At the r2SCAN level, monoclinic SrTa<sub>2</sub>N<sub>4</sub> [P2/m] shows a volume per atom of 14.6 Å³/atom. At the r2SCAN+rVV10 level, cubic ThSc [Fd-3m] shows a ΔH<sub>f</sub> of 0.10 eV per atom. According to HSE06, rhombohedral GaAlO<sub>3</sub> [R3c] has a calculated direct band gap of 5.97 eV. In the lab, GaAlO3 (alloy, R-3c) shows a band gap of 6.45 eV (film, XPS energy-loss onset). At the r2SCAN+rVV10 level, cubic Mn<sub>4</sub>Se<sub>3</sub>S [P-43m] shows an electron DOS mass of 1.10 m_e, a m*<sub>e</sub> along the lightest axis of 1.14 m_e, a maximum directional electron effective mass of 1.14 m_e, a vertical energy gap from the conduction band edge to the next band up of 0.48 eV, a density of states effective mass of holes m<sub>dh</sub> of 9.15 m_e and a hole effective mass in the lightest direction of 4.95 m_e. At the r2SCAN level, rhombohedral Li<sub>4</sub>SrP<sub>2</sub> [R-3m] shows a modulus of elasticity in shear of 38 GPa and a Young's modulus of elasticity of 89 GPa. According to r2SCAN, cubic Fe<sub>3</sub>NiN [Pm-3m] has a D<sub>calc</sub> of 7.47 g/cm³, an E<sub>hull</sub> (compound itself excluded from the hull) of 54 meV per atom, an atomisation energy per atom of 4.74 eV per atom and a DOS at the Fermi level of 0.73 per eV per atom. According to r2SCAN+rVV10, orthorhombic TlPbI<sub>3</sub> [Cmcm] has a ΔH<sub>f</sub> of -0.73 eV per atom. At the HSE06 level, rhombohedral Na<sub>2</sub>Sr<sub>3</sub>O<sub>4</sub> [R-3m] shows a calculated direct band gap of 4.72 eV. At the r2SCAN+rVV10 with independent particles and HSE06's gap, where absorption reaches 1 per μm level, monoclinic Cu2SiS3 [Cc] shows a photon energy at α = 1 × 10⁴ cm⁻¹ of 2.63 eV. At the r2SCAN level, K3AsO4 [Pnma] shows a volume per atom of 18.1 Å³/atom. When K3AsO4 (Cccm) is measured, the volume is 15.93 Å³/atom (diffraction). At the r2SCAN level, triclinic Nd<sub>6</sub>Ti<sub>8</sub>O<sub>25</sub> [P-1] shows a D<sub>calc</sub> of 5.57 g/cm³ and an E<sub>hull</sub> (compound itself excluded from the hull) of 48 meV per atom. According to HSE06, tetragonal TlF [I4<sub>1</sub>/amd] has a calculated direct band gap of 3.24 eV. At the PBEsol level, tetragonal CaTl<sub>2</sub>Pb [P4/mmm] shows a D<sub>calc</sub> of 9.87 g/cm³ and a DOS at the Fermi level of 0.59 per eV per atom. At the HSE06 with spin-orbit coupling level, HgNiS2 [P21/c] shows an E<sub>g</sub>,dir − E<sub>g</sub> (HSE06+SOC) of 0.41 eV and a spin–orbit lowering of the HSE06 gap E<sub>g</sub> of 0.00 eV. At the r2SCAN+rVV10 level, BaAuAs [P63/mmc] shows a calculated electronic band gap of 0.00 eV. According to r2SCAN, cubic SrMgIn<sub>6</sub> [Fm-3m] has an integrated solar absorptance A<sub>sol</sub> of an optically flat surface of 15 %, a localized surface plasmon resonance quality factor −ε<sub>1</sub>/ε<sub>2</sub> at 532 nm of 2.20, a R at 532 nm of 84 %, a T<sub>vis</sub> (daylight, 10 nm thick film) of 21 % and a polarised reflectance contrast ΔR at 532 nm of 0 points. At the LDA level, tetragonal K<sub>2</sub>CdI<sub>2</sub>F<sub>2</sub> [I4/mmm] shows a ΔH<sub>f</sub> of -1.90 eV per atom. According to r2SCAN, trigonal NiPtInSb [P3m1] has a volume per atom of 18.7 Å³/atom. According to an optimally tuned hybrid (PBE-based), orthorhombic BaPbSn<sub>2</sub>O<sub>6</sub> [Imm2] has an optimally tuned short-range exact-exchange fraction of 23.2 % and a spread of the WF selected for tuning of 1.25 Å². According to r2SCAN, Cr2SeS [C2] has a highest magnetic moment on any atom of 3.35 μ_B, a μ<sub>0M</sub> of 0.00 T and an energy change from FM to the most stable non-FM ordering of -54 meV per magnetic atom. At the r2SCAN+rVV10 level, orthorhombic TaO<sub>2</sub>I [Imm2] shows a volume per atom of 19.9 Å³/atom. At the r2SCAN, harmonic level, monoclinic Li<sub>4</sub>Ti<sub>11</sub>B<sub>6</sub>O<sub>12</sub> [P2<sub>1</sub>/m] shows a lowest zone-centre optical mode frequency calculated with r2SCAN (negative if imaginary) of -41 cm^-1, a max. phonon frequency at q = 0 (r2SCAN, without NAC) of 1019 cm^-1, a lowest cell-doubling phonon frequency (r2SCAN, negative if imaginary) of -152 cm^-1, a r2SCAN imaginary soft-mode frequency (most negative value, 0 if none) of -152 cm^-1 and a maximum phonon frequency (r2SCAN) of 1019 cm^-1. According to r2SCAN+rVV10, LiGeAsTe3 [P3m1] (remark: without LO-TO splitting) has a highest Γ-point phonon frequency of 242 cm^-1. According to r2SCAN+rVV10, monoclinic ScI<sub>3</sub>Cl<sub>2</sub> [C2/m] (remark: without LO-TO splitting) has a highest Γ-point phonon frequency of 323 cm^-1.